compound; space group; measured; functional; calculated band gap [eV]
MgSc3O; P3m1, No. 156; -; r²SCAN; 0.00
Pt2YO4; I41/a, No. 88; -; r²SCAN; 0.00
Sn3Zn3Hg4Tl2O16; P2, No. 3; -; HSE; 1.25
CsBeP; P63/mmc; -; HSE; 1.11
CdCaAsF; P4/nmm, No. 129; -; HSE; 1.60
TeO3; P321, No. 150; TeO3 (R-3c): band gap 3.1 eV (reanalysis of a published diffuse reflectance spectrum); r2SCAN+rVV10; 1.22
BeCo3Re2Ti4; P4/mmm, No. 123; -; r²SCAN; 0.00
TiHfBa2O6; Fm-3m, No. 225; BaHf0.5Ti0.5O3 (alloy, amorphous): optical gap 4.6 eV (film, spectroscopic ellipsometry); HSE; 3.99
BeB12N2; C2/c, No. 15; -; HSE; 3.32
wurtzite ZnS; P63mc; band gap 3.91 eV (2H, 2 K, gap at Gamma); HSE; 3.44
FeHfSb; F-43m, No. 216; -; r²SCAN; 0.00
ZrCaO3; R-3, No. 148; -; DD-RSH-CAM with spin-orbit coupling; 8.12
WO3; P31m, No. 157; WO3 (P21/c): band gap 2.8 eV (n-type); HSE; 3.68
CaHfO3; R-3; -; HSE; 6.67
Co2MoTa3B4; Pmm2, No. 25; -; r²SCAN; 0.00
Ca2Sb2O7; Imma; band gap 4.02 eV; G0W0 with spin-orbit coupling; 4.57